DFT results

At the r2SCAN+rVV10 level, Ca2Mn4As3P [C2/m] shows an atomic volume of 20.7 Å³/atom.
At the DFT-HSE06 level, CaB2C4 [Amm2] shows an atomic volume of 11.3 Å³/atom.
At the optB86b-vdW level, MoI2F6 [Cmmm] shows a formation energy of -2.01 eV atom⁻¹.
According to DFT-r2SCAN, TlNbTe2 [R3m] has a flat-surface absorptance averaged over the solar spectrum of 57 %, a plasmonic quality factor −ε1/ε2 at 633 nm of 0.00, an optical reflectivity at a wavelength of 633 nm of 36 % and a visible light transmittance of a film 10 nm thick of 29 %.
According to PBEsol, harmonic, LaB2C4 [C2/c] has a lowest zone-centre optic phonon wavenumber calculated with PBEsol (negative when imaginary) of -55 cm⁻¹, a PBEsol wavenumber of the highest mode at q = 0 with no LO-TO correction of 1311 cm⁻¹, a PBEsol frequency of the softest cell-doubling mode (negative values denote imaginary modes) of -25 cm⁻¹, a most negative phonon frequency (PBEsol, 0 if no imaginary modes) of -55 cm⁻¹ and a highest phonon frequency calculated with PBEsol of 1317 cm⁻¹.
According to r2SCAN, for the best-conducting or the mean polarisation, CaPtIn2 [Cmcm] has a ħω_p of the lowest plasmon (most conductive polarisation or polarisation average) of 12.05 eV.
According to DFT-r2SCAN, Mg(BH4)2 [P42nm] has a formation energy of -0.22 eV atom⁻¹.
According to DFT-r2SCAN, Li2LaSe2I [P-3m1] has a calculated VBM–CBM gap of 2.49 eV.
According to r2SCAN+rVV10, Ra2AsCl [R-3m] has a calculated VBM–CBM gap of 1.35 eV.
According to DFT-r2SCAN, monoclinic sodium metathioantimonite has an atomic volume of 24.4 Å³/atom. In the lab, NaSbS2 (P-1) shows a volume of 23.95 Å³/atom (diffraction).
At the r2SCAN+rVV10 level, Hg3V2O8 [P2_1/c] shows a formation energy of -1.59 eV atom⁻¹.
At the DFT-r2SCAN level, IrPtP [F-43m] shows an Allen-Dynes logarithmic average frequency ωln calculated with the r2SCAN functional of 7.0 meV, a r2SCAN London penetration depth λL in the clean limit of 61 nm, a clean-limit coherence length (r2SCAN) of 29 nm, a spread of SC gap Δ(k) over the FS, r2SCAN of 84 % and a λep⟨(ħω)²⟩ with the r²SCAN functional of 319 meV².
According to DFT-r2SCAN, Ag3AsBr6 [C2/m] has a density of 5.37 g/cm^3, an energy above the convex hull of competing phases of 40 meV per atom and an atomisation energy per atom of 2.38 eV atom⁻¹.
According to r2SCAN+rVV10, Fe2Ga2S5 [P-3m1] has an electron density-of-states effective mass of 2.55 mₑ, an electron effective mass in the lightest direction of 1.47 mₑ, a maximum directional electron effective mass of 6.79 mₑ, a vertical energy gap from the conduction band edge to the next band up of 0.10 eV, a hole DOS mass of 5.57 mₑ and a lowest hole effective mass in any crystal direction of 2.28 mₑ.
At the DFT-r2SCAN level, Sc2RhIr [Fm-3m] shows a phonon-limited resistivity at room temperature along the most conductive direction (r2SCAN) of 4.48 μΩ·cm, a maximum-to-minimum directional resistivity ratio from the r²SCAN functional of 1, a phonon-limited electrical resistivity at 77 K from the Ziman formula of 0.62 μΩ·cm, a phonon-limited (1/ρ)(dρ/dT) at room temperature from r2SCAN of 0.38 % per K, a τ_Drude (300 K, r2SCAN) of 76.5 fs and a Drude plasma frequency calculated with r2SCAN of 3.78 eV.
According to DFT-r2SCAN, Sc5Tl3 [I4/mcm] has a majority-minus-minority spin polarisation of the current of 13 %, a lowest intraband plasma frequency over all polarization directions of 1.51 eV, an ωp (maximum over directions) of 1.80 eV, an electron mean free path–resistivity product λρ_0 of 33.2 10⁻¹⁶ Ω m², a ρλ figure of merit along the optimum axis of 30.0 10⁻¹⁶ Ω m² and a resistivity scaling figure of merit ρ0 × λ (worst axis) of 42.5 10⁻¹⁶ Ω m².